At the DFT (LDA) level, alpha-zinc pyrovanadate shows a theoretical band gap of 2.4 eV.

At the hybrid DFT (HSE06) level, ordered Cd0.25Mg0.75Te [Pmm2] shows a theoretical band gap of 2.7 eV. When Cd0.25Mg0.75Te (alloy, F-43m) is measured, the band gap is 2.8 eV (film).

According to DFT (PBEsol), C6GeSi5 [P-4m2] has a lowest optical phonon at the zone centre (negative if imaginary) of 163.9 cm⁻¹, a mean lattice thermal conductivity at 300 K of 189.4 W/(m K), a lattice thermal conductivity across the c axis at 300 K of 231.2 W/(m K) and a mean lattice thermal conductivity at 300 K with a single isotope of each element of 241.6 W/(m K).

At the DFT (r2SCAN) level, Be2MgP2 [P-3m1] shows a density of 2.430 g/cm³, a mean distance to the nearest neighbour of 2.300 Å, a lattice constant a of 3.644 Å, a lattice constant c of 6.196 Å and a mean distance from the P site to its 4 nearest neighbours of 2.211 Å. In the lab, it shows a = 3.65, c = 6.222 Å (Guinier X-ray powder diffraction).

At the DFT (PBEsol) level, ordered Cd0.5Mg0.5S0.5Se0.5 [R3m] shows a formation energy of -1.0 eV per atom.

At the DFT (r2SCAN) level, ordered Mg0.5Zn0.25Cd0.25S [I-4] shows a static dielectric constant of 7.

At the BEEF-vdW level, NbNi6Sn [P4/mmm] shows a volume of 13 Å³ per atom.

According to DFT (r2SCAN), magnesium metavanadate [C2/m] (-0.8% (010) biaxial strain) (remark: without LO-TO splitting) has a highest zone-center phonon frequency of 1017 cm⁻¹. As measured, unstrained MgV2O6 (C2/m) has a highest zone-centre phonon of 925 cm⁻¹ (powder, Raman).

According to SCAN+rVV10, NaCl-type cadmium(II) sulfide (+1% (001) biaxial strain) has a volume of 20 Å³ per atom. In the lab, unstrained CdS (F-43m) shows a volume of 24.81 Å³/atom (diffraction).

According to DFT (r2SCAN), Cs3Bi3Se5S [Cm] (remark: doubtful) has a hole mass (harmonic mean over directions) of 1.554 m_e.

At the MACE-MPA-0 (machine-learned potential) level, antiperovskite Mn3NPt (remark: not the ground state) shows a lowest optical phonon at the zone centre (negative if imaginary) of 128.3 cm⁻¹.

At the DFT (PBEsol) level, ScZrP [P4/nmm] shows a bulk modulus of 113 GPa.

At the DFT (r2SCAN) level, OSc2Zn [R3m] (at the lattice parameters of MgSc2O) (remark: without LO-TO splitting) shows a highest zone-center phonon frequency of 362 cm⁻¹.

According to DFT (r2SCAN), Al2ScSn [P4/mmm] has a resistivity at 300 K of 13 μΩ cm.

At the DFT (PBEsol) level, CaIn2Si2 [P-3m1] (remark: without LO-TO splitting) shows a highest zone-center phonon frequency of 282 cm⁻¹.

According to DFT (PBEsol), lanthanum sulfochloride [Pnma] has a theoretical band gap of 1.6 eV.

According to r²SCAN+rVV10, Ga2Al2Te3Se3 [Cm] has a bulk modulus of 34 GPa.

According to revTPSS, ordered LaPtSb0.5P0.5 [P3m1] has a density of states within about 0.2 eV of the Fermi level of 0.439 states/eV per atom.

At the PET-OMat-S (machine-learned potential) level, strontium monosilicide [Pnma] shows a formation energy of -0.5 eV per atom. In experiments on SrSi (Cmcm), the formation enthalpy is -103.4 kJ/mol (powder, 298 K, Knudsen effusion mass spectrometry and weight loss).

At the hybrid DFT (HSE06) level, NaLi2BiI6 [R3] (+3% biaxial strain in the (0001) plane, other dimensions held) shows a theoretical smallest direct gap of 3.514 eV.

At the DFT (r2SCAN) level, Ni5Ti [Cmmm] (-2% uniaxial deformation along [001]) shows a volume of 11 Å³ per atom.

According to DFT (PBEsol), EuPtSiSn2 [I4mm] has a density of 9.114 g/cm³, a mean distance to the nearest neighbour of 2.657 Å, a lattice constant a of 4.609 Å, a lattice constant c of 10.51 Å and a mean distance from the Eu site to its 17 nearest neighbours of 3.501 Å.

According to hybrid DFT (HSE06), CScY [P2/m] (+2.4% uniaxial deformation along [010]) has a lowest optical phonon at the zone centre (negative if imaginary) of 117.7 cm⁻¹.

At the PBEsol+DMFT level, manganese(II) telluride [Cmc2_1] (+1.6% uniaxial deformation along [100]) shows a largest lasting moment of a d shell in the paramagnet of 4.757 μB and a largest instantaneous moment of a d shell of 4.782 μB.

According to WC, Al2Y3Zn [P4/mmm] has a density of states within about 0.4 eV of the Fermi level of 0.573 states/eV per atom.

At the r²SCAN+SOC level, AsBiLa3Sb [C2/c] (at a pressure of 1 GPa) shows a volume of 33 Å³ per atom.

At the PET-OMat-S (machine-learned potential) level, SrZn3Al [I4mm] shows a formation energy of -0.2 eV per atom.

At the PET-OMAD-S (machine-learned potential) level, Al6As5P [C222] shows a shear modulus (Hill average) of 36.92 GPa, a Young's modulus (Hill average) of 94.15 GPa, a Poisson's ratio (Hill average) of 0.275, a Vickers hardness (empirical estimate) of 5.575 GPa, a longitudinal speed of sound in a polycrystal of 5.833 km/s and a transverse speed of sound in a polycrystal of 3.250 km/s.

At the hybrid DFT (HSE06) level, HgMn3S2Te2 [Cm] shows a hole mass (harmonic mean over directions) of 0.309 m_e and a largest spin moment on one atom of 4.554 μB.

At the vdW-DF3-opt1 level, MnAl5 [P-62m] shows a lowest optical phonon at the zone centre (negative if imaginary) of 156.3 cm⁻¹.

According to hybrid DFT (HSE06), HfPd2 [P6/mmm] has a lowest optical phonon at the zone centre (negative if imaginary) of -68.07 cm⁻¹.

According to PET-OMat-S (machine-learned potential), MgPt3 [Cmmm] has a lowest optical phonon at the zone centre (negative if imaginary) of 68.16 cm⁻¹.